First-principles data

PBEsol run on PtNi5 (space group P-3m1, no. 164) finished: ΔEf = 0.05 eV per atom
PBEsol run on GeSiO4 (space group I-4, no. 82) finished: average volume per atom = 15.5 Å^3/atom
HSE06@PBE run on SnMgO2 (space group P4mm, no. 99) finished: calculated Eg^dir = 2.797 eV
PBE run on Li2CdPb (space group Fm-3m, no. 225) finished: density of states N(E) averaged over approximately EF ± 0.2 eV = 0.339 states/eV per atom, average electron speed at the Fermi level = 10.39 10⁵ m/s, Drude plasma energy ħω_p averaged over directions = 6.872 eV, directionally averaged resistivity–mean free path product = 11.20 10⁻¹⁶ Ω m²
PBEsol run on BaSrZrSnO6 (space group F-43m) finished: ΔEf = -2.89 eV per atom
Stillinger-Weber (force field) run on wurtzite cadmium telluride, [1-100] axis strained uniaxially by +1% (remark: without LO-TO splitting) finished: highest phonon wavenumber at q = 0 (without LO–TO splitting) = 169 cm^-1; vs experiment: unstrained CdTe (F-43m): highest zone-centre phonon 141 cm⁻¹ (Raman scattering)
PBE run on Heusler TiFe2Sn, biaxially strained by +1% in the (001) plane, cell otherwise fixed (remark: doubtful) finished: density of states N(E) averaged over approximately EF ± 0.2 eV = 0.139 states/eV per atom
r²SCAN+SOC run on HfTi2N3 (space group C2/m) finished: density of states N(E) averaged over approximately EF ± 0.4 eV = 0.367 states/eV per atom, total energy with respect to the P2/m-ordered phase = -0.145 meV atom⁻¹